crystal; space group; system; method; remark; result; experiment
CuMoSe3Te; Pm; -; rev-vdW-DF2; -; volume per atom 21.8 Å3/atom; -
Na2MnSnSe4; I-4; -; PET-OMat-S+D3(BJ) (machine-learned potential); doubtful: it relaxed to a cell whose proportions differ from the given one's by over 8%; formation energy from the elements -0.71 eV per atom; -
CoNiCl6; P-31m; +2% [0001] uniaxial strain; DFT-LDA; -; "spin polarization around the Fermi energy 88.39 %; maximum atom-resolved spin moment 0.727 μ_B"; -
wolframite-type indium orthovanadate; -; biaxially strained by +1% in the (100) plane; CHGNet 0.3.0 (machine-learned potential); -; volume per atom 11.7 Å3/atom; unstrained InVO4 (Cmcm): volume = 13.53 Å³/atom (diffraction)
N; P42/mnm; at 1 GPa; r2SCAN+D3(BJ); doubtful: two programs disagree under rVV10; volume per atom 17.5 Å3/atom; -
ScAlSi2; P-3m1; -; OFR2; -; density of states within about 0.2 eV of the Fermi energy 0.277 states/eV per atom; -
AuSn2Te3; Immm; -; HSE; doubtful: it includes the strain energy of another functional's geometry; formation energy from the elements -0.15 eV per atom; -
Co2Sb3; R-3c; -; HSE; -; density of states within about 0.2 eV of the Fermi energy 0.481 states/eV per atom; -
BiS2 (bismuth disulfide); C2/m; +0.8% [001] uniaxial strain; r2SCAN+D3(BJ); -; "a-axis lattice constant 15.83 Å; lattice constant b 4.013 Å; lattice parameter c 11.50 Å; calculated density 6.269 g/cm3; mean nearest-neighbour (NN) spacing 2.431 Å; shortest bond length from Bi to its first coordination sphere 2.612 Å"; -
BaCu2O3; Cmmm; biaxially strained by -1% in the (001) plane; SevenNet-0 (machine-learned potential); -; "elastic strain energy 3.033 meV per atom; average in-plane normal stress (+ tensile, − compressive) -3.200 GPa"; -
Sn3S2Se2Te2; P3m1; -; r2SCAN+D3(BJ); -; density of states within about 0.2 eV of the Fermi energy 0.213 states/eV per atom; -
MnAu6Ag2; C2/m; biaxially strained by -1.2% in the (100) plane; r²SCAN; -; volume per atom 17.1 Å3/atom; -
Ca2Cu2Cr2TeS5; Pm; -; PET-OMat-S (machine-learned potential); -; formation energy from the elements -0.91 eV per atom; -
Cd4Te3Se; P-43m; +1.6% biaxial strain in the (001) plane; r²SCAN; -; volume per atom 33.9 Å3/atom; -
Yb2Sc2O; P4/mmm; at 8 GPa; GGA-PBEsol; -; volume per atom 18.3 Å3/atom; -
B2 HfRu; Pm-3m; -; r²SCAN; -; compression modulus 212 GPa; -
TaNbSe; I4mm; -; PET-MAD-S 1.6 (machine-learned potential); doubtful: it includes the strain energy of another functional's geometry; E_rel (reference: P4mm ordering, 54% unlike pairs) -10.95 meV per atom; -
ZrW2VSi4; C2/m; -; MVS; -; density of states within about 0.2 eV of the Fermi energy 0.553 states/eV per atom; -
Zr6AuSn; Pm-3; -; DFT-LDA; -; calculated electronic band gap 0.00 eV; -
Ti3Pd5; P4/mmm; P = 15 GPa; r²SCAN; -; calculated electronic band gap 0.00 eV; -
S8O (cyclooctasulfur monoxide); Pca2_1; P = 2 GPa; HSE06+D3(BJ); -; calculated electronic band gap 3.12 eV; -
As2SSe2; C2/m; P = 0.5 GPa; r2SCAN+D3(BJ); -; "largest S–ligand distance in the first coordination shell 2.543 Å; relative change in volume ΔV/V0 -2.196 %"; -
Ba2CuNi3P8; P-4m2; -; DFT-LDA; -; density of states within about 0.4 eV of the Fermi energy 0.317 states/eV per atom; -
Al5P2AsSb2; Cc; -; PET-OMAD-S (machine-learned potential); -; volume per atom 24.0 Å3/atom; -
Sn3Bi4; P-43m; P = 2 GPa; GGA-PBEsol; -; volume per atom 34.6 Å3/atom; -
Zr3Rh2PdAlIn2; Amm2; biaxially strained by +2% in the (001) plane; PET-OMAD-S (machine-learned potential); -; "elastic strain energy 7.504 meV per atom; average in-plane normal stress (+ tensile, − compressive) 3.249 GPa"; -
Mn3Zn11; Immm; (001)-plane biaxial strain: -3%, cell clamped out of plane; r²SCAN; doubtful; "elastic strain energy 19.81 meV per atom; average in-plane normal stress (+ tensile, − compressive) -7.753 GPa"; -
Hg2Zn3S2Te3; R3m; -; Stillinger-Weber (force field); -; lowest Γ-point phonon frequency excluding acoustic modes (imaginary reported as negative) 28.80 cm-1; -
Na2H2Te; C2/c; -; HSE; -; formation energy from the elements -0.61 eV per atom; -
Ti2PtAl3; P6_3/mmc; (0001)-plane biaxial strain: +3%, cell clamped out of plane; MACE-MPA-0 (machine-learned potential); -; "elastic strain energy 21.89 meV per atom; average in-plane normal stress (+ tensile, − compressive) 6.916 GPa"; -
Mo4Mn5CrFe2; C2/m; -; SevenNet-l3i5 (machine-learned potential); -; "G_Hill 75.92 GPa; Young's modulus E in the Hill approximation 202.9 GPa; Poisson's ratio (Voigt–Reuss–Hill average) 0.337; aggregate compressional wave velocity VP 5.798 km s⁻¹; vt (polycrystal) 2.877 km s⁻¹; Debye temperature from elastic constants 415.3 K"; -
Nb6GaBi; Pm-3; -; AM05; -; calculated electronic band gap 0.00 eV; -